- La2SnF8 (C2/m): r2SCAN meta-GGA non-SOC r2SCAN band gap 4.67 eV
- CsRbGeOS₂ (C2/m): r2SCAN meta-GGA non-SOC r2SCAN band gap 3.42 eV
- Na₂AgNpO₆ (C2/m): r2SCAN meta-GGA (remark: Its Ag is formally divalent, but has no moment here. Opposed spins weren't tried, and may lie lower and have a far wider gap, so this state and its values may be false) non-SOC r2SCAN band gap 0.71 eV
- LiAc₂SbO₆ (C2/m): r2SCAN meta-GGA non-SOC r2SCAN band gap 4.69 eV
- BaYAlS4 (P21/m): r2SCAN meta-GGA non-SOC r2SCAN band gap 2.21 eV
- Na₂BiInCl₆ (R3): r2SCAN meta-GGA non-SOC r2SCAN band gap 3.36 eV
- Ta2O3(SeO3)2 (P21/c): r2SCAN meta-GGA non-SOC r2SCAN band gap 3.68 eV
- NaBaScSi2O7 (P21/m): r2SCAN meta-GGA non-SOC r2SCAN band gap 5.37 eV
- C₁₇H₁₂MnNO₄ (P1̄): r2SCAN meta-GGA non-SOC r2SCAN band gap 2.43 eV
- Li₂(NH₃BH₃)(BH₄)₂ (Pnma): r2SCAN meta-GGA non-SOC r2SCAN band gap 7.01 eV
- Rb₂LiBiCl₆ (Fm3̄m): r2SCAN meta-GGA non-SOC r2SCAN band gap 4.06 eV
- ordered K₀.₅Li₀.₅CuCl₂ (I222): r2SCAN meta-GGA non-SOC r2SCAN band gap 2.38 eV
- Na2GePoO6 (P-31c): r2SCAN meta-GGA non-SOC r2SCAN band gap 1.90 eV
- monoclinic Cu2SiS3 (Cc): r2SCAN meta-GGA non-SOC r2SCAN band gap 1.62 eV; vs expt.: band gap = 2.56 eV (powder)
- AuRhS2 (R-3m): r2SCAN meta-GGA non-SOC r2SCAN band gap 0.92 eV
- La₂H₂I₃Cl (P3m1): r2SCAN meta-GGA non-SOC r2SCAN band gap 3.47 eV
- C₆H₆N₄O₃Pb (P1̄): r2SCAN meta-GGA non-SOC r2SCAN band gap 2.75 eV
- PbHg₂ZnF₈ (P2/m): r2SCAN meta-GGA non-SOC r2SCAN band gap 2.58 eV
- NaLi₂CuH₄ (I4̄2m): r2SCAN meta-GGA non-SOC r2SCAN band gap 2.53 eV
- aluminate sodalite Ca₄Al₆WO₁₆ (I4̄3m): r2SCAN meta-GGA non-SOC r2SCAN band gap 4.50 eV
- BaAu(HF₂)F₄ (P1̄): r2SCAN meta-GGA non-SOC r2SCAN band gap 3.03 eV
- SrY2PtO6 (P21/c): r2SCAN meta-GGA non-SOC r2SCAN band gap 2.51 eV
- K5AuO2Te (P4/mmm): r2SCAN meta-GGA non-SOC r2SCAN band gap 1.54 eV
- C₁₄H₁₄Cl₂N₂OZn (P1̄): r2SCAN meta-GGA non-SOC r2SCAN band gap 2.02 eV
- C₁₆H₁₅Br₃S₂ (P1̄): r2SCAN meta-GGA non-SOC r2SCAN band gap 2.80 eV
- C₂₀H₁₅N₃O₂ (P1̄): r2SCAN meta-GGA non-SOC r2SCAN band gap 2.53 eV
- CaAgSeF (P4/nmm): r2SCAN meta-GGA non-SOC r2SCAN band gap 1.57 eV
- RbK₂AlF₆ (P2₁/c): r2SCAN meta-GGA non-SOC r2SCAN band gap 7.30 eV
- TlGaP₂S₇ (C2): r2SCAN meta-GGA non-SOC r2SCAN band gap 2.21 eV
- SrSc₂Si₃O₁₀ (P2₁/m): r2SCAN meta-GGA non-SOC r2SCAN band gap 5.42 eV
- C13H14N2 (P-1): r2SCAN meta-GGA non-SOC r2SCAN band gap 3.15 eV
- sulfospurrite (Ca₅Si₂O₈(SO₄)): r2SCAN meta-GGA non-SOC r2SCAN band gap 5.12 eV